SCAN predicts that V$_{3}$BiPb$_{3}$O$_{12}$ (space group Cc, No. 9) has a calculated band gap of 2.9 eV. revPBE+D3 gives CdGdCsSe$_{3}$ (space group Cmcm, No. 63) a Gd spin magnetic moment m$_{s}$ of 6.89 μ_B. r2SCAN0 predicts that corundum-type Ti2O3 (space group R-3c) has a Ti spin magnetic moment m$_{s}$ of 0.68 μ_B. r2SCAN+D4 gives ScCu2 (space group I4/mmm) a formation energy from the elements of -0.2 eV per atom. B3LYP predicts that Cu$_{2}$CaBa$_{2}$Tl$_{2}$O$_{8}$ (space group I4/mmm, No. 139) has a Cu spin magnetic moment m$_{s}$ of 0.60 μ_B. r2SCAN+D4 predicts that B2 RhY has a volume per atom of 20 Å^3/atom. In experiments on RhY (Pm-3m), the volume is 19.77 Å³/atom (diffraction). PBEsol gives IrO2 (space group P42/mnm) a unit-cell parameter a of 4.475 Å and a lattice parameter c of 3.152 Å. In experiments on it, a = 4.49, c = 3.14 Å (rutile). PBE0 gives hcp Gd (space group P6$_{3}$/mmc, No. 194) a unit-cell parameter a of 3.676 Å and a lattice parameter c of 5.960 Å. As measured, Gd (P63/mmc) has a = 3.629, c = 5.759 Å (hcp, 293 K). revPBE+D3 predicts that hexagonal TaSi$_{2}$ has a formation energy from the elements of -0.7 eV per atom. Experimentally, it has a formation enthalpy of -116.8 kJ/mol. vdW-DF3-opt2 predicts that wurtzite-derived Zn$_{2}$PN$_{3}$ has a volume per atom of 11 Å^3/atom. HSE06 gives NiMn (space group P4/mmm, No. 123) a Mn spin magnetic moment m$_{s}$ of 4.00 μ_B and a Ni spin magnetic moment m$_{s}$ of 1.10 μ_B. Experimentally, NiMn (CuAu (L1_0) type, P4/mmm) has an ordered moment of 4 μB (for Mn, 77 K, neutron diffraction). HSE06+D3 predicts that Pb$_{7}$O$_{7}$BBr$_{3}$ (space group C2/c, No. 15) has a calculated smallest direct band-gap energy E$_{g}$,dir of 2.73 eV. HSE06 gives perovskite FeDyO$_{3}$ (on the r2SCAN+D3 structure) (remark: on the structure from r²SCAN+D3) an optical permittivity ε$_{opt}$ of 4.99. PBE0 gives EuSe2 (space group I4/mcm) a volume per atom of 27 Å^3/atom. LAK gives MnGeP$_{2}$ (space group I$\bar{4}$2d, No. 122) a calculated smallest direct band-gap energy E$_{g}$,dir of 1.84 eV. HSEsol predicts that α-ThSi2-type LaSi$_{2}$ has a unit-cell parameter a of 4.362 Å and a lattice parameter c of 13.415 Å. When LaSi2 (I41/amd) is measured, a = 4.31, c = 13.8 Å (β, α-ThSi2 type). HSE06 predicts that chalcopyrite AlAgS$_{2}$ (space group I$\bar{4}$2d, No. 122) has a calculated smallest direct band-gap energy E$_{g}$,dir of 3.15 eV. In experiments on AlAgS2 (I-42d), the band gap is 3.13 eV (single crystal, room-temperature gap). vdW-DF-cx predicts that scheelite-type CaMoO4 (space group I41/a) has an elastic constant C$_{33}$ of 127 GPa, an elastic constant C$_{44}$ of 34.7 GPa and an elastic constant C$_{66}$ of 42.5 GPa. Experiment gives it a C33 of 126 GPa (single crystal, 293 K), a C44 of 36.9 GPa (tetragonal 4/m, single crystal) and a C66 of 45 GPa (tetragonal 4/m, single crystal). vdW-DF-cx predicts that rock-salt ScN (space group Fm-3m) has a unit-cell parameter a of 4.475 Å. In the lab, ScN (Fm-3m) shows a = 4.502 Å (rocksalt). AM05 gives NaH$_{3}$Se$_{2}$O$_{6}$ (space group P2$_{1}$/c, No. 14) a unit-cell parameter a of 5.867 Å, a unit cell dimension b of 5.036 Å, a lattice parameter c of 11.664 Å and a unit cell parameter beta of 117.40 deg. PBE+D3 predicts that HgIn2Te4 (space group I-42m) has an elastic constant C$_{33}$ of 39.2 GPa, an elastic constant C$_{44}$ of 19.1 GPa and an elastic constant C$_{66}$ of 25.1 GPa. In experiments on it, the C33 is 44.7 GPa (defect stannite, single crystal, 77 K, ultrasonic), the C44 is 21.4 GPa (defect stannite, single crystal, 77 K, ultrasonic) and the C66 is 24.1 GPa (defect stannite, single crystal, 77 K or room temperature, ultrasonic pulse superposition). r2SCAN0 predicts that InKSe$_{2}$ (space group C2/c, No. 15) has a calculated smallest direct band-gap energy E$_{g}$,dir of 3.51 eV. Experimentally, InKSe2 (C2/c) has a band gap of 2.71 eV (film, UV/visible spectroscopy). AM05 gives AlB2-type CrB$_{2}$ (space group P6/mmm, No. 191) an elastic constant C$_{33}$ of 419 GPa, an elastic constant C$_{44}$ of 196 GPa and an elastic constant C$_{66}$ of 160 GPa. As measured, it has a C33 of 343.3 GPa (single crystal, 300 K, rectangular parallelepiped resonance), a C44 of 143.1 GPa (single crystal, 300 K, rectangular parallelepiped resonance) and a C66 of 233.2 GPa (single crystal, 300 K, rectangular parallelepiped resonance). BLYP gives CrF$_{3}$ (space group R$\bar{3}$c, No. 167) a Cr spin magnetic moment m$_{s}$ of 2.34 μ_B. In the lab, it shows an ordered moment of 3 μB (for Cr, 4.2 K). PBE gives orthorhombic TiYO$_{3}$ a Ti spin magnetic moment m$_{s}$ of 0.63 μ_B. In the lab, it shows an ordered moment of 0.77 μB (powder, for Ti, low temperature, neutron diffraction). G0W0@r2SCAN, plus r2SCAN's shift by spin-orbit coupling predicts that claudetite (As$_{2}$O$_{3}$) (space group P2$_{1}$/c, No. 14) (on the r2SCAN+rVV10 structure) has a calculated band gap of 6.0 eV. Measurements on it find a band gap of 4.0 eV (monoclinic). revTPSS predicts that Al$_{2}$ZnO$_{4}$ spinel (space group Fd$\bar{3}$m, No. 227) has an isotropic modulus of rigidity of 99.4 GPa, a tensile modulus (isotropic) of 256 GPa, a Poisson's ratio (polycrystalline average) of 0.287, an elastic constant C$_{11}$ of 284 GPa, an elastic constant C$_{12}$ of 158 GPa and an elastic constant C$_{13}$ of 158 GPa. When Al2ZnO4 (Fd-3m) is measured, the shear modulus is 95.1 GPa (gahnite, Voigt-Reuss-Hill average, Brillouin scattering), the Young's modulus is 230 GPa (ceramic), the C11 is 295 GPa (spinel, single crystal, 298 K, Brillouin scattering) and the C12 is 163 GPa (spinel, single crystal, 298 K, Brillouin scattering). PBE0 gives AlOCl (space group Pmmn, No. 59) a unit-cell parameter a of 3.142 Å, a unit cell dimension b of 3.621 Å and a lattice parameter c of 8.818 Å. Measurements on AlOCl (Pmmn) find a = 3.61, b = 3.62, c = 7.67 Å (diffraction, on the paper's own axes). r2SCAN+rVV10 predicts that sperrylite (PtAs$_{2}$) has an isotropic modulus of rigidity of 101 GPa, a tensile modulus (isotropic) of 251 GPa, a Poisson's ratio (polycrystalline average) of 0.236, an elastic constant C$_{11}$ of 342 GPa, an elastic constant C$_{12}$ of 66.6 GPa and an elastic constant C$_{13}$ of 66.6 GPa. PBE0 predicts that rutile MnF$_{2}$ (space group P4$_{2}$/mnm, No. 136) has a static dielectric constant of 8. revPBE gives NaCl a top Γ-point phonon frequency ν$_{max}$ with the long-range dipole-dipole (LO-TO) correction of 234 cm^-1 and a LO(Γ) frequency of 234 cm^-1. Experiment gives it a zone-centre LO phonon of 265 cm⁻¹. r2SCAN-L gives β-AgI (space group P6$_{3}$mc, No. 186) a formation energy from the elements of -0.3 eV per atom. In experiments on it, the formation enthalpy is -14.9 kcal/mol (hexagonal).